DFT results

crystal	symmetry	system	method	theoretical bandgap energy [eV]	experiment
KGdSe₂	R3̄m	-	TPSSh	2.31	-
LaVN₂	P4/mmm	-	PBEsol	0.00	-
chalcopyrite ZnSnAs₂	-	-	evGW@r²SCAN	0.68	band gap = 0.59 eV (single crystal)
CrMnP₂	Pmn2₁	-	HSE12	0.00	-
HfSnTe₄	P3m1	(1+1) SL	r2SCAN	0.00	-
NaLiPbGeBr₃Cl₃	R3	(2+2) SL	HSE06	4.19	-
ordered Cd₀.₅Hg₀.₅P₂	F222	-	HSE06	0.66	-
ordered YSn₀.₅Ge₀.₅	C2/m	(2+2) SL	r²SCAN+D3(BJ)	0.00	-